First-principles data

crystal & symmetry & system & method & volume [Å³ per atom] & experiment \\
\hline
CaYPt4In2 & P-6m2 & - & PBEsol & 19.8 & - \\
monoclinic PtBr2ClI & C2/m, no. 12 & - & PET-OMAD-S+D3(BJ) (machine-learned potential) & 24.5 & - \\
TaNbAsP & Pmm2 & -3% biaxial strain in the (001) plane & SevenNet-l3i5 (machine-learned potential) & 16.6 & - \\
tetragonal LaNi2P2 & I4/mmm, no. 139 & -1% (001) biaxial strain & PBEsol & 14.8 & unstrained LaNi2P2 (I4/mmm): volume 15.47 Å³/atom (diffraction) \\